## Sr3Ru2S7 [C2/m, #12], P = 1 GPa
PBEsol results
average volume per atom: 20.5 A^3/atom

## NiCO3 [R-3c]
LAK results
electron band mass: 3.68 m_0

## rock-salt hafnium nitride
r2SCAN results
elastic stiffness c44: 131.5 GPa
νH: 0.254
polycrystalline longitudinal sound velocity: 6.121 km/s
aggregate shear-wave velocity VS: 3.517 km/s
Debye temperature ΘD from the average sound velocity: 515.6 K
expt.: C44 150 GPa (rock salt), Poisson's ratio 0.25 (cubic), Debye temperature 421 K (B1, calorimetric, computed per mole of metal atoms only, low-temperature specific heat)

## Be12V [I4/mmm, #139]
PBE results
ΔHf: -0.10 eV per atom

## CoMoS2Se2, sheet, +3% uniaxial strain in its plane, at right angles to a shortest lattice vector, other dimensions held
PBEsol results
DOS within ~0.2 eV of EF: 0.557 states/eV per atom
DOS spin polarization near EF: 56.06 %
maximum local spin moment: 0.746 μB

## Ta3SnSe8, sheet, on the lattice of Ti3SnSe8
PBEsol results
DOS within ~0.2 eV of EF: 0.492 states/eV per atom

## octalithium plumbate [R-3, #148], -0.8% uniaxial strain parallel to [0001]
SevenNet-0+D3(BJ) (machine-learned potential) results
average volume per atom: 9.0 A^3/atom
expt.: unstrained Li8PbO6 (R-3): volume 9.24 Å³/atom (diffraction)

## InGaS2 [P-3m1, #164]
PET-OMAD-S+D3(BJ) (machine-learned potential) results
elastic stiffness c44: 12.67 GPa
νH: 0.273